## t-hafnium oxide
DFT-PBEsol results
remark: without LO-TO splitting
highest zone-center phonon: 663 cm⁻¹
measured: HfO2 (P21/c): highest zone-centre phonon = 773 cm⁻¹ (Raman scattering)

## GeSi<sub>2</sub>N<sub>4</sub> (Pm, #6), (100) biaxial strain, ε = -0.75%
DFT-PBEsol results
electron effective mass: 0.40 electron masses

## AlInScN<sub>3</sub> (P3m1, #156), lattice parameters set to ScInGaN<sub>3</sub> values
DFT-PBEsol results
mean distance to the nearest neighbour: 2.195 Å
mean distance from the Al site to its 6 nearest neighbours: 2.144 Å

## CrAgNaF<sub>6</sub> (P321, #150)
PBE+U results
formation energy: -2.53 eV per atom

## Au5AgSn6 (P-3m1)
SevenNet-0 (machine-learned potential) results
remark: without LO-TO splitting
highest zone-center phonon: 105 cm⁻¹

## PbZnS2 (P3m1)
MACE-MPA-0 (machine-learned potential) results
formation energy: -0.53 eV per atom

## Al<sub>4</sub>GaIn<sub>3</sub>O<sub>12</sub> (R3, #146), under an applied pressure of 5 GPa
DFT-PBEsol results
lattice constant a: 5.049 Å
lattice constant c: 26.37 Å
density: 6.109 g/cm³
mean distance to the nearest neighbour: 1.908 Å
shortest distance from O to its first shell of neighbours: 1.858 Å
longest distance from O to its first shell of neighbours: 2.259 Å

## ZnSnSSe, isolated sheet, lattice parameters set to SnCdSSe values
PET-MAD-S 1.6 (machine-learned potential) results
remark: doubtful: it relaxed to a cell whose proportions differ from the given one's by over 8%
lowest optical phonon at the zone centre (negative if imaginary): 78.56 cm⁻¹

## cesium manganese iodide (CsMnI<sub>3</sub>) (P6<sub>3</sub>/mmc, #194), (0001) biaxial strain, ε = -3.6%
PBE+U results
largest spin moment on one atom: 4.566 μB
measured: unstrained CsMnI3 (P63/mmc): ordered moment = 3.7 μB (powder, for Mn, neutron diffraction)

## MoZrN<sub>2</sub> (P-3m1, #164)
SevenNet-l3i5 (machine-learned potential) results
remark: without LO-TO splitting
highest zone-center phonon: 408 cm⁻¹

## titanium orthosilicate (TiSiO<sub>4</sub>) (Cmmm, #65)
DFT (LDA) results
remark: without LO-TO splitting
highest zone-center phonon: 872 cm⁻¹

## cubic tin telluride
DFT-PBEsol results
bulk modulus: 48 GPa
measured: bulk modulus = 43.5 GPa (cubic, 300 K)

## NiPtFe<sub>2</sub> (P3m1, #156), lattice parameters set to Ru<sub>2</sub>PtNi values
PW91 results
density of states within about 0.2 eV of the Fermi level: 1.143 states/eV per atom
mean Fermi velocity: 2.647 10⁵ m/s
spin polarisation near the Fermi level: -66.87 %
largest spin moment on one atom: 2.840 μB

## Cu2InAlO4 (P2/m)
DFT-PBE results
hole mass (harmonic mean over directions): 1.217 m_e
shear modulus (Hill average): 53.09 GPa
Young's modulus (Hill average): 141.5 GPa
Poisson's ratio (Hill average): 0.333
longitudinal speed of sound in a polycrystal: 6.116 km/s

## NiPt<sub>3</sub>Si<sub>4</sub> (Pm, #6), (001) biaxial strain, ε = -1%
revPBE results
computed band gap: 0.00 eV

## VHfZrNbO8 (I-4), at 3 GPa
r2SCAN+D3(BJ) results
volume: 10.5 Å³ per atom